Relaxed structures from a DFT study of interstitial Li in GeSe2 (I-42d)

They can include metastable forms and reference structures, such as a clean host or a free molecule. Learned potentials proposed many of the starting structures, and made any amorphous part.

A periodic cell (Ge16LiSe32, charge +1), relaxed in r2SCAN+rVV10:
49
Lattice="-11.5864 0 0 0 -11.5864 0 -5.7932 -5.7932 9.6418" pbc="T T T"
Ge -5.825 -11.563 0.01
Ge -11.546 -5.813 0.022
Li -2.894 -2.899 0.006
Se -4.343 -10.157 1.196
Se -10.145 -10.105 1.19
Se -7.236 -7.282 1.185
Se -1.446 -7.223 1.199
Se -10.145 -4.3 1.19
Se -7.224 -1.489 1.18
Se -4.392 -4.482 1.363
Se -1.401 -1.321 1.352
Ge -11.585 -8.669 2.412
Ge -5.794 -8.716 2.408
Ge -11.569 -2.902 2.458
Ge -5.8 -2.88 2.456
Se -10.119 -13.033 3.626
Se -4.324 -13.032 3.621
Se -7.249 -10.155 3.604
Se -13.023 -10.111 3.615
Se -4.358 -7.275 3.617
Se -10.13 -7.234 3.61
Se -13.04 -4.338 3.624
Se -7.244 -4.335 3.624
Ge -14.479 -14.479 4.849
Ge -8.691 -14.483 4.824
Ge -8.684 -8.691 4.79
Ge -2.897 -8.692 4.822
Se -7.238 -13.052 6.019
Se -13.02 -13.043 6.037
Se -4.321 -10.154 6.02
Se -10.136 -10.122 6.014
Se -7.237 -7.253 6.011
Se -13.061 -7.236 6.026
Se -10.15 -4.344 5.998
Se -4.353 -4.339 6.026
Ge -14.46 -11.585 7.228
Ge -8.698 -11.597 7.176
Ge -14.503 -5.794 7.227
Ge -8.678 -5.775 7.167
Se -7.108 -10.19 8.283
Se -10.263 -7.187 8.275
Se -13.063 -15.935 8.44
Se -7.283 -15.942 8.447
Se -13.011 -10.14 8.439
Se -15.951 -7.238 8.439
Se -15.891 -13.027 8.453
Se -10.089 -13.019 8.452
Ge -17.361 -17.34 9.619
Ge -11.606 -11.624 9.622

A periodic cell (Ge16LiSe32, charge -1), relaxed in r2SCAN+rVV10 with forces of up to 0.11 eV/Å left:
49
Lattice="-11.5864 0 0 0 -11.5864 0 -5.7932 -5.7932 9.6418" pbc="T T T"
Se -4.415 -10.132 1.038
Se -7.149 -7.196 1.031
Se -1.363 -1.461 1.024
Se -1.425 -7.396 1.121
Se -10.214 -4.394 1.063
Se -4.384 -4.188 1.178
Se -10.126 -10.137 1.283
Se -7.259 -1.46 1.276
Ge -5.83 -8.71 2.277
Ge -11.539 -2.86 2.289
Li -2.875 -5.795 2.469
Ge -11.562 -8.718 2.704
Ge -5.847 -2.861 2.753
Se -4.007 -12.757 3.416
Se -13.368 -10.409 3.416
Se -9.818 -6.93 3.42
Se -7.616 -4.665 3.44
Se -10.105 -13.106 3.58
Se -7.27 -10.055 3.558
Se -4.475 -7.379 3.715
Se -12.878 -4.197 3.731
Ge -8.637 -8.488 4.736
Ge -14.444 -14.272 4.782
Ge -2.94 -8.901 4.772
Ge -8.755 -3.096 4.756
Se -7.24 -13.122 5.781
Se -10.106 -10.071 5.794
Se -13.044 -7.308 5.771
Se -4.318 -4.306 5.792
Se -12.992 -13.046 6.189
Se -4.382 -10.13 6.18
Se -7.213 -7.27 6.186
Se -10.18 -4.3 6.211
Ge -8.673 -11.597 6.962
Ge -14.473 -5.812 7.009
Ge -14.469 -11.573 7.303
Ge -8.694 -5.794 7.292
Se -10.129 -12.954 8.245
Se -13.043 -16.029 8.304
Se -7.261 -10.213 8.279
Se -15.929 -7.185 8.257
Se -7.239 -15.918 8.458
Se -15.905 -13.068 8.456
Se -13.041 -10.077 8.462
Se -10.126 -7.279 8.463
Ge -17.267 -17.3 9.598
Ge -5.881 -11.663 9.559
Ge -11.476 -11.484 9.559
Ge -11.675 -5.894 9.615

A periodic cell (Ge16LiSe32, atomic moments summing to 0.6 μB), relaxed in r2SCAN+rVV10:
49
Lattice="-11.5864 0 0 0 -11.5864 0 -5.7932 -5.7932 9.6418" pbc="T T T"
Se -4.379 -10.12 1.095
Se -1.419 -7.374 1.054
Se -7.19 -7.193 1.115
Se -10.176 -4.389 1.136
Se -4.363 -4.225 1.062
Se -1.403 -1.468 1.095
Se -10.13 -10.162 1.205
Se -7.242 -1.44 1.202
Ge -5.825 -8.708 2.314
Ge -11.543 -2.863 2.328
Li -2.871 -5.795 2.444
Ge -11.568 -8.731 2.503
Ge -5.811 -2.878 2.507
Se -4.165 -12.911 3.486
Se -13.233 -10.254 3.481
Se -10 -7.119 3.492
Se -7.42 -4.468 3.479
Se -10.113 -13.057 3.578
Se -7.254 -10.1 3.563
Se -4.477 -7.328 3.726
Se -12.882 -4.247 3.74
Ge -2.886 -14.372 4.805
Ge -2.91 -8.788 4.805
Ge -8.678 -8.61 4.759
Ge -8.696 -2.966 4.768
Se -7.221 -13.057 5.893
Se -10.14 -10.12 5.884
Se -13.042 -7.256 5.893
Se -4.329 -4.343 5.884
Se -13.015 -13.04 6.099
Se -4.368 -10.141 6.081
Se -7.245 -7.264 6.076
Se -10.13 -4.304 6.094
Ge -8.687 -11.594 7.061
Ge -14.485 -5.804 7.124
Ge -14.476 -11.574 7.241
Ge -8.687 -5.792 7.232
Se -10.131 -13.025 8.282
Se -7.275 -10.176 8.339
Se -15.928 -7.241 8.32
Se -13.055 -15.958 8.351
Se -7.231 -15.941 8.423
Se -15.911 -13.038 8.424
Se -13.029 -10.123 8.423
Se -10.143 -7.24 8.414
Ge -11.524 -11.568 9.54
Ge -5.83 -11.605 9.559
Ge -17.322 -5.778 9.584
Ge -11.631 -5.82 9.591

A periodic cell (Ge16LiSe32, charge +1), relaxed in r2SCAN+rVV10 with forces of up to 0.11 eV/Å left:
49
Lattice="-11.5864 0 0 0 -11.5864 0 -5.7932 -5.7932 9.6418" pbc="T T T"
Ge -11.579 -5.819 -0.001
Ge -5.801 -5.836 0.004
Se -10.185 -10.061 1.085
Se -7.189 -1.615 1.081
Se -4.342 -10.215 1.238
Se -7.238 -7.303 1.197
Se -1.433 -7.268 1.205
Se -10.13 -4.379 1.212
Se -4.36 -4.417 1.242
Se -1.435 -1.461 1.232
Li -8.657 -11.619 2.397
Ge -11.594 -8.681 2.447
Ge -5.756 -8.702 2.39
Ge -11.597 -2.952 2.392
Ge -5.776 -2.972 2.463
Se -4.335 -13.08 3.61
Se -13.005 -10.154 3.633
Se -10.101 -7.261 3.611
Se -4.327 -7.277 3.615
Se -13.011 -4.375 3.636
Se -10.2 -13.123 3.731
Se -7.138 -10.115 3.747
Se -7.238 -4.39 3.666
Ge -14.465 -8.714 4.832
Ge -14.482 -2.938 4.828
Ge -8.692 -8.684 4.872
Ge -8.681 -2.968 4.892
Se -13.048 -13.098 6.05
Se -10.118 -10.172 6.033
Se -4.313 -10.171 6.021
Se -13.03 -7.268 6.04
Se -7.231 -7.251 6.044
Se -10.154 -4.413 6.042
Se -4.336 -4.389 6.03
Se -7.254 -13.096 6.083
Ge -14.473 -11.621 7.229
Ge -14.477 -5.822 7.234
Ge -8.684 -11.611 7.265
Ge -8.691 -5.827 7.252
Se -7.257 -15.961 8.449
Se -15.934 -13.047 8.426
Se -13.015 -10.189 8.42
Se -13.026 -15.976 8.457
Se -10.123 -13.057 8.46
Se -7.236 -10.164 8.452
Se -15.908 -7.265 8.464
Se -10.102 -7.291 8.459
Ge -11.555 -5.832 9.618
Ge -5.814 -5.835 9.616

A periodic cell (Ge16LiSe32, charge +1), relaxed in r2SCAN+rVV10:
49
Lattice="-11.5864 0 0 0 -11.5864 0 -5.7932 -5.7932 9.6418" pbc="T T T"
Ge -5.832 -11.599 0.037
Ge -0.037 -11.603 0.055
Ge -11.631 -5.787 0.081
Ge -5.823 -5.799 0.07
Se -1.466 -1.483 1.243
Se -4.379 -10.163 1.252
Se -10.195 -10.15 1.256
Se -1.491 -7.252 1.254
Se -7.283 -7.238 1.259
Se -10.159 -4.364 1.268
Se -4.364 -4.373 1.265
Se -7.272 -1.45 1.269
Ge -5.809 -8.678 2.413
Ge -5.829 -2.923 2.426
Ge -11.638 -8.706 2.45
Ge -11.598 -2.904 2.455
Se -4.25 -13.089 3.529
Se -7.366 -10.107 3.539
Se -10.152 -13.05 3.671
Se -13.09 -10.141 3.668
Se -10.177 -7.272 3.652
Se -4.405 -7.25 3.673
Se -13.031 -4.336 3.689
Se -7.231 -4.338 3.7
Ge -14.497 -8.656 4.85
Ge -14.477 -14.506 4.907
Li -5.825 -11.605 4.902
Ge -8.754 -8.692 4.887
Ge -8.743 -2.935 4.865
Se -10.174 -10.192 6.046
Se -13.055 -13.014 6.077
Se -7.289 -7.269 6.072
Se -13.064 -7.227 6.065
Se -10.175 -4.37 6.075
Se -4.374 -4.338 6.078
Se -7.321 -13.159 6.236
Se -4.321 -10.029 6.221
Ge -14.484 -11.596 7.325
Ge -8.756 -11.581 7.331
Ge -14.516 -5.791 7.28
Ge -8.735 -5.823 7.281
Se -7.287 -15.979 8.49
Se -13.063 -15.944 8.485
Se -15.988 -13.009 8.479
Se -10.193 -13.044 8.495
Se -13.034 -10.145 8.498
Se -7.298 -10.144 8.513
Se -10.18 -7.259 8.49
Se -15.952 -7.225 8.492

A periodic cell (Ge16LiSe32, atomic moments summing to 0.6 μB), relaxed in r2SCAN+rVV10:
49
Lattice="-11.5864 0 0 0 -11.5864 0 -5.7932 -5.7932 9.6418" pbc="T T T"
Se -10.161 -10.123 1.102
Se -1.424 -7.215 1.099
Se -4.372 -4.349 1.13
Se -7.195 -1.465 1.082
Se -4.365 -10.119 1.166
Se -7.278 -7.222 1.173
Se -10.134 -4.337 1.232
Se -1.426 -1.452 1.24
Ge -11.577 -8.657 2.296
Ge -5.779 -2.876 2.348
Ge -5.822 -8.677 2.38
Ge -11.583 -2.921 2.578
Se -9.8 -12.845 3.413
Se -13.149 -10.066 3.421
Se -7.321 -10.158 3.53
Se -4.328 -7.201 3.532
Se -13.297 -4.516 3.468
Se -4.362 -13.052 3.611
Se -10.198 -7.251 3.604
Se -7.216 -4.262 3.61
Li -11.551 -11.591 4.75
Ge -2.971 -3.025 4.736
Ge -8.617 -14.344 4.801
Ge -8.687 -8.669 4.753
Ge -2.926 -8.632 4.783
Se -4.344 -10.179 5.892
Se -7.246 -7.203 5.918
Se -10.117 -4.256 5.901
Se -13.058 -7.26 6.037
Se -13.091 -13.2 6.05
Se -7.181 -12.995 6.123
Se -4.408 -4.347 6.075
Se -10.077 -10.001 6.176
Ge -8.694 -5.737 7.117
Ge -14.498 -11.596 7.152
Ge -14.529 -5.815 7.222
Ge -8.645 -11.564 7.295
Se -13.055 -10.153 8.344
Se -10.14 -7.174 8.312
Se -13.074 -15.951 8.41
Se -7.245 -15.949 8.388
Se -15.953 -13 8.354
Se -10.16 -13.015 8.402
Se -15.946 -7.274 8.436
Se -7.241 -10.081 8.482
Ge -11.63 -11.584 9.604
Ge -17.327 -11.517 9.626
Ge -11.565 -5.765 9.573
Ge -5.837 -5.837 9.614

A periodic cell (Ge16LiSe32, atomic moments summing to 0.6 μB), relaxed in r2SCAN+rVV10:
49
Lattice="-11.5864 0 0 0 -11.5864 0 -5.7932 -5.7932 9.6418" pbc="T T T"
Ge -11.593 -5.802 0.044
Ge -5.816 -5.794 0.033
Ge -0.143 -11.608 0.079
Li -8.784 -2.922 0.164
Se -10.218 -10.158 1.196
Se -4.365 -10.097 1.207
Se -1.472 -7.287 1.181
Se -7.265 -7.215 1.242
Se -4.379 -4.288 1.156
Se -1.51 -1.501 1.256
Se -7.167 -1.31 1.31
Se -10.275 -4.465 1.471
Ge -11.635 -8.709 2.432
Ge -5.821 -8.678 2.45
Ge -5.777 -2.885 2.455
Ge -11.678 -2.85 2.724
Se -9.87 -12.835 3.518
Se -7.31 -10.143 3.59
Se -10.19 -7.276 3.639
Se -4.343 -7.208 3.606
Se -13.348 -4.501 3.594
Se -7.249 -4.289 3.636
Se -4.376 -13.039 3.688
Se -13.071 -10.136 3.663
Ge -8.656 -14.344 4.821
Ge -8.721 -8.7 4.828
Ge -2.938 -8.67 4.831
Ge -2.996 -2.991 4.857
Se -10.144 -4.26 5.938
Se -13.086 -13.1 5.99
Se -4.384 -10.141 6.016
Se -7.285 -7.206 5.977
Se -10.119 -10.117 6.101
Se -13.101 -7.269 6.114
Se -7.199 -13.044 6.168
Se -4.453 -4.318 6.176
Ge -14.53 -11.632 7.171
Ge -8.737 -5.744 7.155
Ge -8.665 -11.565 7.282
Ge -14.544 -5.782 7.259
Se -13.008 -10.188 8.32
Se -10.191 -7.199 8.338
Se -7.309 -15.945 8.443
Se -16.09 -7.214 8.386
Se -13.109 -15.925 8.478
Se -15.921 -13.033 8.456
Se -10.155 -12.997 8.461
Se -7.245 -10.127 8.517
Ge -11.554 -17.322 9.59

A periodic cell (Ge16LiSe32, charge -1), relaxed in r2SCAN+rVV10:
49
Lattice="-11.5864 0 0 0 -11.5864 0 -5.7932 -5.7932 9.6418" pbc="T T T"
Ge -5.652 -5.717 0.002
Ge -5.881 -0.075 0.018
Se -10.17 -4.338 1.048
Se -4.387 -10.186 1.129
Se -7.126 -7.27 1.062
Se -1.337 -1.427 1.081
Se -10.134 -10.033 1.205
Se -7.206 -1.593 1.227
Se -1.409 -7.277 1.27
Se -4.343 -4.33 1.327
Ge -5.717 -8.65 2.344
Ge -11.602 -2.952 2.312
Li -8.63 -11.608 2.589
Ge -11.579 -8.666 2.711
Ge -5.772 -2.949 2.828
Se -3.973 -12.741 3.478
Se -13.286 -10.38 3.491
Se -9.822 -6.978 3.489
Se -7.604 -4.701 3.503
Se -4.282 -7.284 3.612
Se -13.029 -4.292 3.608
Se -10.248 -13.215 3.753
Se -7.076 -9.976 3.785
Ge -14.392 -14.291 4.779
Ge -2.908 -8.843 4.79
Ge -8.734 -3.163 4.826
Ge -8.64 -8.481 4.851
Se -7.255 -13.133 5.811
Se -10.083 -10.118 5.848
Se -13.012 -7.301 5.872
Se -4.271 -4.279 5.864
Se -12.947 -13.076 6.212
Se -4.328 -10.098 6.201
Se -7.193 -7.257 6.254
Se -10.183 -4.352 6.258
Ge -8.659 -11.629 7.068
Ge -14.444 -5.79 7.055
Ge -14.431 -11.589 7.289
Ge -8.68 -5.792 7.369
Se -10.091 -13.001 8.336
Se -7.226 -10.23 8.32
Se -15.883 -7.203 8.295
Se -13.032 -15.992 8.37
Se -15.904 -13.049 8.445
Se -7.216 -15.902 8.512
Se -12.995 -10.135 8.485
Se -10.115 -7.268 8.541
Ge -17.243 -17.329 9.594
Ge -5.844 -11.672 9.62

A periodic cell (Ge16LiSe32, charge -1), relaxed in r2SCAN+rVV10 with forces of up to 0.12 eV/Å left:
49
Lattice="-11.5864 0 0 0 -11.5864 0 -5.7932 -5.7932 9.6418" pbc="T T T"
Ge -5.747 -11.444 0.002
Se -10.112 -10.156 1.041
Se -1.345 -7.132 1.028
Se -7.185 -1.447 1.058
Se -4.372 -4.525 1.188
Se -4.298 -10.168 1.358
Se -7.273 -7.225 1.402
Se -9.995 -4.335 1.427
Se -1.354 -1.334 1.44
Ge -11.528 -8.64 2.252
Ge -5.771 -2.909 2.313
Ge -5.787 -8.707 2.503
Ge -11.47 -2.877 2.544
Se -4.306 -13.08 3.507
Se -12.994 -10.047 3.457
Se -10.082 -7.303 3.565
Se -12.991 -4.335 3.637
Se -7.196 -4.287 3.567
Se -10.079 -12.963 3.723
Se -7.201 -10.186 3.697
Se -4.339 -7.226 3.663
Ge -14.355 -8.609 4.778
Ge -2.927 -2.936 4.818
Ge -8.545 -14.372 4.87
Ge -8.754 -8.806 4.858
Se -13.027 -13.052 5.924
Se -4.186 -10.159 5.867
Se -7.262 -7.254 5.916
Se -10.025 -4.341 5.911
Se -10.093 -10.203 6.141
Se -13.001 -7.202 6.067
Se -4.309 -4.352 6.074
Se -7.221 -13.018 6.19
Ge -8.632 -5.779 7.147
Ge -14.403 -11.575 7.169
Ge -14.452 -5.782 7.408
Ge -8.661 -11.618 7.669
Se -12.807 -15.754 8.328
Se -10.493 -13.365 8.315
Se -6.712 -9.764 8.257
Se -16.097 -7.422 8.312
Se -10.181 -7.151 8.332
Se -7.238 -15.976 8.452
Se -15.86 -12.908 8.454
Se -12.984 -10.2 8.459
Ge -11.644 -11.816 9.587
Ge -17.23 -11.347 9.627
Li -8.559 -8.709 9.607
Ge -5.771 -5.885 9.575

A periodic cell (Ge16LiSe32, charge +1), relaxed in r2SCAN+rVV10:
49
Lattice="-11.5864 0 0 0 -11.5864 0 -5.7932 -5.7932 9.6418" pbc="T T T"
Se -10.098 -10.111 1.128
Se -4.324 -10.117 1.142
Se -7.223 -7.24 1.126
Se -1.428 -7.228 1.119
Se -10.136 -4.331 1.121
Se -4.327 -4.316 1.128
Se -7.222 -1.448 1.123
Se -1.396 -1.411 1.136
Ge -11.567 -8.676 2.308
Ge -5.767 -8.662 2.328
Ge -11.562 -2.879 2.329
Ge -5.775 -2.88 2.352
Se -10.103 -13.041 3.53
Se -4.324 -13.013 3.532
Se -13.007 -10.121 3.529
Se -7.202 -10.105 3.53
Se -4.32 -7.213 3.517
Se -13.017 -4.304 3.532
Se -7.21 -4.337 3.546
Se -10.146 -7.232 3.55
Ge -8.654 -8.657 4.704
Ge -2.89 -8.679 4.693
Ge -8.667 -2.896 4.738
Ge -2.87 -2.86 4.736
Se -10.068 -10.247 5.8
Se -13.058 -7.102 5.803
Se -13.014 -12.997 5.946
Se -10.109 -4.347 5.948
Se -7.226 -13.052 5.965
Se -4.319 -10.078 5.958
Se -7.222 -7.267 5.972
Se -4.312 -4.3 5.952
Ge -14.492 -11.577 7.122
Ge -8.629 -5.755 7.134
Ge -8.65 -11.607 7.176
Li -11.525 -8.661 7.154
Ge -14.479 -5.741 7.169
Se -12.973 -15.92 8.334
Se -7.178 -15.919 8.338
Se -15.929 -13.004 8.336
Se -10.153 -13.015 8.344
Se -7.235 -10.127 8.357
Se -15.889 -7.216 8.36
Se -13.12 -10.161 8.489
Se -9.982 -7.171 8.519
Ge -11.581 -17.343 9.61
Ge -11.554 -11.584 9.605
Ge -5.782 -11.568 9.563
Ge -17.332 -5.769 9.571

A periodic cell (Ge16LiSe32, atomic moments summing to 0.6 μB), relaxed in r2SCAN+rVV10:
49
Lattice="-11.5864 0 0 0 -11.5864 0 -5.7932 -5.7932 9.6418" pbc="T T T"
Se -4.326 -10.097 1.106
Se -10.16 -4.44 1.059
Se -1.457 -1.508 1.093
Se -7.178 -7.094 1.226
Se -4.297 -4.34 1.243
Se -7.218 -1.414 1.231
Se -1.5 -7.27 1.298
Se -10.201 -10.279 1.387
Ge -5.767 -8.679 2.349
Ge -11.596 -2.987 2.285
Ge -5.763 -2.889 2.404
Ge -11.628 -8.692 2.487
Se -10.183 -13.131 3.519
Se -7.251 -10.113 3.499
Se -13.062 -4.382 3.507
Se -4.343 -13.038 3.631
Se -4.334 -7.275 3.593
Se -10.117 -7.247 3.605
Se -7.232 -4.348 3.565
Se -13.03 -10.174 3.674
Ge -8.716 -2.939 4.748
Ge -2.955 -8.757 4.836
Ge -8.638 -8.677 4.797
Ge -14.413 -2.875 4.776
Se -7.303 -13.02 5.895
Se -10.111 -10.126 5.947
Se -4.305 -4.346 5.939
Se -13.04 -13.038 6.028
Se -4.371 -10.175 6.038
Se -13.067 -7.276 5.963
Se -7.195 -7.267 6.027
Se -10.118 -4.375 5.989
Ge -14.488 -5.81 7.148
Ge -8.717 -11.608 7.163
Ge -8.665 -5.813 7.216
Ge -14.494 -11.597 7.369
Se -16.29 -13.234 8.217
Se -12.919 -15.986 8.277
Se -12.83 -9.962 8.305
Se -7.167 -15.91 8.36
Se -10.15 -13.015 8.411
Se -7.277 -10.221 8.424
Se -10.17 -7.279 8.374
Se -15.862 -7.214 8.456
Ge -11.534 -11.45 9.547
Li -14.552 -14.479 9.599
Ge -5.87 -11.723 9.6
Ge -11.548 -5.833 9.633
Ge -5.808 -5.807 9.6

A periodic cell (Ge16LiSe32, atomic moments summing to 0.6 μB), relaxed in r2SCAN+rVV10 with forces of up to 0.15 eV/Å left:
49
Lattice="-11.5864 0 0 0 -11.5864 0 -5.7932 -5.7932 9.6418" pbc="T T T"
Ge -5.795 -5.766 0.004
Ge -0.038 -5.674 0.035
Ge -11.585 -11.751 0.278
Se -10.044 -9.799 0.889
Se -7.263 -7.259 1.13
Se -4.398 -10.185 1.174
Se -1.444 -7.194 1.162
Se -4.331 -4.334 1.213
Se -1.687 -1.756 1.249
Se -7.257 -1.457 1.211
Se -10.199 -4.312 1.304
Ge -5.838 -8.712 2.341
Ge -11.503 -8.631 2.302
Ge -5.798 -2.901 2.397
Ge -11.716 -2.932 2.502
Se -12.968 -10.146 3.441
Se -4.342 -7.295 3.509
Se -10.197 -13.04 3.619
Se -7.277 -10.128 3.575
Se -7.259 -4.334 3.591
Se -4.406 -13.061 3.684
Se -10.171 -7.211 3.651
Se -13.044 -4.396 3.806
Ge -2.853 -8.734 4.664
Ge -8.703 -8.681 4.78
Ge -8.72 -2.901 4.795
Ge -2.942 -14.49 4.868
Se -4.323 -10.12 5.897
Se -13.043 -7.322 5.936
Se -7.246 -13.059 6.007
Se -10.113 -10.169 5.976
Se -7.258 -7.256 6.005
Se -4.369 -4.473 5.981
Se -10.14 -4.354 6.015
Se -13.059 -13.056 6.06
Ge -14.42 -11.445 7.14
Ge -8.677 -11.587 7.21
Ge -14.535 -5.979 7.221
Ge -8.72 -5.834 7.207
Li -5.435 -14.818 7.9
Se -13.08 -16.055 8.336
Se -7.209 -10.103 8.332
Se -10.132 -12.99 8.429
Se -12.969 -10.075 8.396
Se -16.004 -7.339 8.414
Se -10.211 -7.279 8.353
Se -15.765 -12.781 8.561
Se -7.392 -16.139 8.667
Ge -11.62 -5.839 9.603

A periodic cell (Ge16LiSe32, charge -1), relaxed in r2SCAN+rVV10 with forces of up to 0.14 eV/Å left:
49
Lattice="-11.5864 0 0 0 -11.5864 0 -5.7932 -5.7932 9.6418" pbc="T T T"
Ge -5.805 -11.532 0.131
Ge -11.617 -5.835 0.093
Se -4.475 -4.278 1
Se -1.393 -1.451 1.082
Se -10.234 -10.189 1.157
Se -1.491 -7.395 1.169
Se -7.183 -7.237 1.178
Se -4.315 -10.133 1.346
Se -10.158 -4.411 1.304
Se -7.283 -1.417 1.28
Ge -5.899 -2.957 2.434
Ge -11.515 -2.787 2.384
Ge -11.714 -8.869 2.513
Ge -5.744 -8.617 2.486
Li -2.994 -5.834 2.513
Se -4.319 -13.123 3.488
Se -7.293 -10.083 3.534
Se -10.198 -7.341 3.522
Se -10.119 -13.009 3.675
Se -7.275 -4.352 3.708
Se -12.923 -4.229 3.677
Se -13.171 -10.122 3.811
Se -4.48 -7.278 3.943
Ge -2.932 -14.466 4.846
Ge -8.742 -8.703 4.805
Ge -8.704 -14.463 5.042
Ge -14.497 -8.687 5.387
Se -7.047 -12.8 5.921
Se -4.725 -10.558 5.942
Se -12.713 -6.808 5.912
Se -10.343 -4.54 5.926
Se -13.145 -13.049 6.109
Se -10.117 -10.149 6.067
Se -7.362 -7.272 6.07
Se -4.289 -4.355 6.072
Ge -14.729 -11.665 7.24
Ge -8.581 -11.559 7.208
Ge -8.847 -5.82 7.226
Ge -14.274 -5.705 7.235
Se -15.827 -7.241 8.248
Se -7.268 -15.967 8.29
Se -10.104 -13.055 8.292
Se -13.144 -10.179 8.3
Se -7.312 -10.15 8.633
Se -10.152 -7.217 8.623
Se -13.095 -15.842 8.693
Se -15.917 -13.121 8.685
Ge -11.639 -11.628 9.456
Ge -5.76 -5.826 9.463

A periodic cell (Ge32LiSe64, charge +1), relaxed in r2SCAN+rVV10:
97
Lattice="0 -11.5864 -9.6418 -11.5864 0 -9.6418 11.5864 0 -9.6418" pbc="T T T"
Se -1.435 -10.125 -25.306
Se -4.34 -10.14 -22.9
Se 1.451 -10.123 -22.892
Se -1.461 -7.249 -22.915
Ge -2.897 -11.585 -21.695
Ge 2.886 -11.583 -21.697
Se -1.333 -4.402 -20.626
Se -7.247 -10.147 -20.49
Se -1.446 -10.15 -20.492
Se 4.332 -10.143 -20.481
Se -4.313 -7.243 -20.476
Se 1.462 -7.235 -20.483
Ge -0.001 -11.582 -19.276
Ge 5.763 -11.563 -19.253
Ge 0.036 -5.814 -19.252
Ge 5.798 -5.795 -19.276
Li -2.893 -2.894 -19.278
Se 7.229 -10.152 -18.062
Se -10.141 -10.124 -18.088
Se -4.355 -10.136 -18.091
Se 1.445 -10.132 -18.08
Se -7.235 -7.251 -18.085
Se -1.431 -7.223 -18.058
Se 4.353 -7.243 -18.077
Se 1.457 -4.311 -18.096
Se -4.397 -4.457 -17.939
Se -1.392 -1.332 -17.938
Ge -5.795 -8.703 -16.874
Ge 0.009 -8.696 -16.865
Ge 5.788 -8.684 -16.866
Ge 5.793 -2.901 -16.875
Ge -5.813 -2.874 -16.831
Ge 0.024 -2.916 -16.831
Se -7.256 -10.132 -15.676
Se -1.457 -10.124 -15.677
Se 4.349 -10.129 -15.666
Se -4.36 -7.253 -15.664
Se 1.448 -7.251 -15.663
Se 7.25 -7.255 -15.673
Se -10.13 -7.243 -15.675
Se -7.25 -4.327 -15.656
Se -1.463 -4.342 -15.675
Se 4.348 -4.338 -15.665
Se 1.458 -1.463 -15.653
Se -4.329 -1.448 -15.671
Ge -8.691 -8.685 -14.463
Ge -2.888 -8.673 -14.471
Ge 2.901 -8.689 -14.463
Ge 8.685 -8.703 -14.468
Ge 2.913 -2.899 -14.452
Ge -2.894 -2.895 -14.443
Se -4.328 -10.125 -13.271
Se 1.459 -10.139 -13.264
Se -7.24 -7.25 -13.256
Se -1.448 -7.235 -13.264
Se 4.342 -7.236 -13.267
Se -10.126 -4.357 -13.26
Se -4.337 -4.348 -13.26
Se 7.244 -4.327 -13.254
Se -7.251 -1.458 -13.252
Se -1.451 -1.44 -13.264
Se 4.338 -1.431 -13.264
Se 1.463 -4.332 -13.248
Ge -2.876 -11.565 -12.097
Ge 2.904 -11.581 -12.064
Ge -8.675 -5.796 -12.055
Ge -2.892 -5.795 -12.054
Ge 2.893 -5.8 -12.064
Ge 8.671 -5.814 -12.096
Se 7.129 -1.392 -10.987
Se -4.348 -7.227 -10.855
Se 4.361 -4.362 -10.866
Se -10.155 -1.431 -10.868
Se -4.344 -1.438 -10.851
Se -1.479 -10.135 -10.833
Se 1.453 -7.232 -10.849
Se -7.242 -4.36 -10.838
Se -1.449 -4.354 -10.849
Se 1.449 -1.432 -10.84
Ge 0.022 -11.552 -9.672
Ge 5.775 -5.824 -9.671
Ge 0.005 -5.789 -9.648
Ge -5.794 -0.002 -9.648
Se 4.342 -1.476 -8.451
Se -1.435 -7.241 -8.447
Se -4.35 -4.344 -8.436
Se 1.44 -4.345 -8.436
Se -7.228 -1.445 -8.431
Se -1.438 -1.446 -8.432
Ge 0.002 -8.678 -7.232
Ge 0.003 -2.895 -7.232
Se -1.443 -4.339 -6.026
Se -4.351 -1.454 -6.024
Se 1.445 -1.454 -6.022
Ge -2.895 -2.896 -4.843
Ge 2.884 -2.891 -4.811
Se -1.447 -1.462 -3.616
